Simulation summary

At the r²SCAN+U+rVV10 level, Co2CaTe3O8Cl2 [P2_1/c] shows a volume of 17 Å³ per atom. According to DFT-r2SCAN, MgNi3Cu2 [R3m] has a volume of 12 Å³ per atom. At the DFT-HSE06 level, ordered CuIn0.5Al0.5Te2 [I-4] shows a volume of 29 Å³ per atom. According to DFT-r2SCAN, Ti2KN3 [Cmc2_1] has a volume of 15 Å³ per atom. According to DFT-r2SCAN, Ta3LaO9 [P6_3/m] has a volume of 18 Å³ per atom. In experiments on Ta3LaO9 (Pnma), the volume is 12.11 Å³/atom (diffraction). At the DFT-r2SCAN level, Zr2Hf4Tl3N4 [P6_3/mmc] shows a volume of 16 Å³ per atom. At the DFT-r2SCAN level, Al2Nb2C [P-3m1] shows a volume of 15 Å³ per atom. At the DFT-r2SCAN level, Bh PtCo [P-6m2] shows a volume of 13 Å³ per atom. Measurements on PtCo (P4/mmm) find a volume of 13.34 Å³/atom (diffraction). According to DFT-PBEsol, Nb3Sc2Sr5Te5 [I4/mmm] has a volume of 30 Å³ per atom. According to r²SCAN+rVV10, MgAl2Te4 [I-42m] has a volume of 32 Å³ per atom. At the DFT-r2SCAN level, Nd4Si2O7Se3 [I4_1/amd] shows a volume of 17 Å³ per atom. According to r²SCAN+rVV10, TiNa2As2 [Ibam] has a volume of 25 Å³ per atom. According to DFT-HSE06, CuAg2PS4 [I-42m] has a volume of 20 Å³ per atom. At the r²SCAN+rVV10 level, ordered In0.5Al0.5Sb0.25As0.75 [C2] shows a volume of 27 Å³ per atom. According to DFT-r2SCAN, InCa3Te4 [P4/nmm] has a volume of 32 Å³ per atom. According to r²SCAN+rVV10, ScBi31As16S32 [Pm] (without spin polarization) has a volume of 26 Å³ per atom. According to DFT-r2SCAN, Zn2SiS4 [C222_1] has a volume of 21 Å³ per atom. At the DFT-r2SCAN level, ordered Ga0.5Al0.5P [Pna2_1] shows a volume of 20 Å³ per atom. According to DFT-r2SCAN, Ti2Pt2N [P-3m1] has a volume of 13 Å³ per atom. At the DFT-r2SCAN level, Ba4C26F5 [P-6] shows a volume of 12 Å³ per atom. At the HSEsol level, BeZn3Te4 [P-43m] shows a volume of 26 Å³ per atom. At the r²SCAN+U level, La2MgGeO6 [R-3] shows a volume of 12 Å³ per atom. At the HSE06+D3 level, In2AgSbTe2 [I-4m2] shows a volume of 33 Å³ per atom. According to r²SCAN+rVV10, CaSnN2 [Fdd2] has a volume of 15 Å³ per atom. According to r²SCAN+rVV10, ordered In2Se2.5S0.5 [I-4m2] has a volume of 27 Å³ per atom. According to r²SCAN+rVV10, KBiO3 (potassium bismuthate) [R-3] has a volume of 17 Å³ per atom. According to r²SCAN+rVV10, Cd32O31F [Pm-3m] (without spin polarization) has a volume of 13 Å³ per atom. At the DFT-r2SCAN level, Ga2CoLa3 [P4/mmm] shows a volume of 26 Å³ per atom. At the DFT-r2SCAN level, AlY31Ca16O64 [R-3m] shows a volume of 16 Å³ per atom. According to DFT-r2SCAN, CaN2 (calcium pernitride) [I4/mmm] (without spin polarization) has a volume of 13 Å³ per atom. According to DFT-r2SCAN, HfGe [P2_1/m] has a volume of 18 Å³ per atom. According to DFT-r2SCAN, ReMo5CuCa17O36 [P1] has a volume of 14 Å³ per atom.